## CdZnO2 (space group P-4m2)
HSEsol results
calculated electronic band gap: 1.34 eV

## NiCu3 (space group Pm-3m)
DFT (PBE) results
calculated electronic band gap: 0.00 eV
measured: Cu0.75Ni0.25 (alloy, Fm-3m): band gap 0 eV (metallic, no gap)

## WTe2, two-dimensional crystal
DFT (r2SCAN) results
calculated electronic band gap: 1.12 eV

## Sr2HfSnO6 (space group I4/m)
HSE06@PBE results
calculated electronic band gap: 6.32 eV

## TiPtS2Se2, sheet
DFT (r2SCAN) results
calculated electronic band gap: 0.76 eV

## TlGaSe2 (space group I222), +3% uniaxial strain along [010], other dimensions held
DFT (PBE) results
calculated electronic band gap: 0.50 eV
measured: unstrained TlGaSe2 (C2/c): band gap 1.93 eV (indirect)

## ordered Sc0.5Ga0.5N (space group R-3m)
DFT (PBEsol) results
calculated electronic band gap: 1.35 eV

## 18R-ZnS (space group R3m), -1% axial strain in the [0001] direction
WC results
calculated electronic band gap: 2.36 eV
measured: unstrained ZnS (phase not stated): band gap 3.8 eV (298 K)

## cubic ZrO2 (space group Fm-3m)
HSE06@PBE results
calculated electronic band gap: 5.47 eV
measured: band gap 5.8 eV (cubic fluorite, indirect)

## CsCl-type LaAg
optB88-vdW results
calculated electronic band gap: 0.00 eV
measured: band gap 0 eV (a metal, no gap)

## Ba4ZrSnO8 (space group C2/m)
DFT (LDA) results
calculated electronic band gap: 3.35 eV

## LiNiO6Cl (space group P312), +2% biaxial strain in the (11-20) plane
DFT (PBE) results
calculated electronic band gap: 1.06 eV

## wurtzite InN
HSE06+D4 results
calculated electronic band gap: 0.56 eV
measured: band gap 0.69 eV (wurtzite, 298 K)

## Al3B4N7 (space group Cm), 8 GPa
HSE06@PBE results
calculated electronic band gap: 3.44 eV

## ordered Sn0.5Ge0.25Si0.25O2 (space group P1)
hybrid DFT (HSE06) results
calculated electronic band gap: 3.53 eV

## BaSnTi2O7 (space group Imma)
DFT (LDA) results
calculated electronic band gap: 1.14 eV

## h-BN (space group P63/mmc), -2% uniaxial strain along [1-100]
DFT (LDA) results
remark: doubtful: the cell may not be fully relaxed
calculated electronic band gap: 3.41 eV
measured: unstrained BN (hexagonal, P63/mmc): band gap 5.9 eV

## ordered SrZr0.5Ti0.5O3 (space group P4/mmm), 15 GPa
DFT (PBEsol) results
calculated electronic band gap: 2.45 eV

## Li3VO4 (space group Pmn2_1), +1.6% axial strain in the [010] direction
r2SCANh results
calculated electronic band gap: 5.17 eV
measured: unstrained Li3VO4 (Pmn21): optical gap 3.87 eV (single crystal, UV-visible transmission edge)

## ordered Ge1.5Si1.5N4 (space group Imm2)
DFT (PBE) results
calculated electronic band gap: 2.11 eV

## C, two-dimensional crystal, +0.5% equibiaxial in-plane strain
hybrid DFT (HSE06) results
calculated electronic band gap: 0.00 eV

## Fe2PbGeI2, two-dimensional crystal
DFT (PBE) results
calculated electronic band gap: 0.00 eV

## Cu2AuSn (space group Fm-3m), same cell size and shape as Cu2CoSn
TPSS results
calculated electronic band gap: 0.00 eV

## ordered In0.25Ga0.75P (space group Cm), +3.6% isotropic strain within the (100) plane
HSE06@PBE results
calculated electronic band gap: 1.31 eV